Ag3In3GaSb (space group Pm) | PBE | density of states within about 0.2 eV of the Fermi level: 0.373 states/eV per atom
AuCu3-type ScIn3 (space group Pm-3m, no. 221) | r2SCAN | density of states within about 0.2 eV of the Fermi level: 0.465 states/eV per atom | shear modulus (Hill average): 25.25 GPa | Young's modulus (Hill average): 66.98 GPa | elastic constant C11: 102.9 GPa | elastic constant C12: 44.95 GPa | elastic constant C44: 23.04 GPa
FeNiI4 (space group C2/m, no. 12) | rev-vdW-DF2 | density of states within about 0.2 eV of the Fermi level: 0.902 states/eV per atom | spin polarisation near the Fermi level: -71.31 % | largest spin moment on one atom: 3.374 μB
TaSiC2 (space group P63mc) | r2SCAN | density of states within about 0.2 eV of the Fermi level: 0.314 states/eV per atom
GaP (space group P4/mmm) | PBE | density of states within about 0.2 eV of the Fermi level: 0.510 states/eV per atom | mean Fermi velocity: 11.01 10⁵ m/s
rock-salt NbC, at 3 GPa | WC | density of states within about 0.2 eV of the Fermi level: 0.357 states/eV per atom | mean Fermi velocity: 8.251 10⁵ m/s
Ti2CSn MAX phase (space group P6_3/mmc, no. 194) | PBEsol (remark: doubtful: the k-mesh, or the interpolation on it, may be too coarse) | density of states within about 0.2 eV of the Fermi level: 0.470 states/eV per atom
CaZn2 (space group Imma, no. 74) | WC | density of states within about 0.2 eV of the Fermi level: 0.527 states/eV per atom
FePtNi2 (space group Pmma), -2.4% uniaxial strain along [100] | PBEsol | density of states within about 0.2 eV of the Fermi level: 0.808 states/eV per atom | spin polarisation near the Fermi level: -57.35 % | largest spin moment on one atom: 2.942 μB | energy relative to the unstrained cell: 6.946 meV/atom | uniaxial stress, positive in tension: -8.165 GPa
Ge2SiC (space group Cm) | WC | density of states within about 0.2 eV of the Fermi level: 0.166 states/eV per atom
BaCu3Ga4 (space group P4/mmm, no. 123), +1.5% biaxial strain in the (001) plane, other dimensions held | WC | density of states within about 0.2 eV of the Fermi level: 0.447 states/eV per atom
1T-TiSe2 | r2SCAN | density of states within about 0.2 eV of the Fermi level: 0.241 states/eV per atom | mean Fermi velocity: 3.949 10⁵ m/s
Lu6ZnInC2 (space group P4/mmm, no. 123), +2.25% shear strain between [001] and [110] | PBE | density of states within about 0.2 eV of the Fermi level: 0.691 states/eV per atom
NiAs-type CrSe, +5.4% shear strain between [1-100] and [0001] | PBEsol (remark: not the ground state) | density of states within about 0.2 eV of the Fermi level: 0.599 states/eV per atom | spin polarisation near the Fermi level: 39.61 % | largest spin moment on one atom: 3.409 μB [lab value: unstrained CrSe (P63/mmc): ordered moment = 2.9 μB (powder, for Cr, in the basal plane, neutron diffraction)]
HfNbFe4 (space group F-43m, no. 216) | PBE | density of states within about 0.2 eV of the Fermi level: 1.121 states/eV per atom | spin polarisation near the Fermi level: -29.53 % | largest spin moment on one atom: 1.708 μB
CdFeO2 (space group P4/mmm, no. 123), on the lattice of MgCdO2 | PBEsol | density of states within about 0.2 eV of the Fermi level: 0.867 states/eV per atom | mean Fermi velocity: 1.451 10⁵ m/s | spin polarisation near the Fermi level: -98.24 % | shear modulus (Hill average): 40.10 GPa | Young's modulus (Hill average): 111.2 GPa | elastic constant C11: 207.7 GPa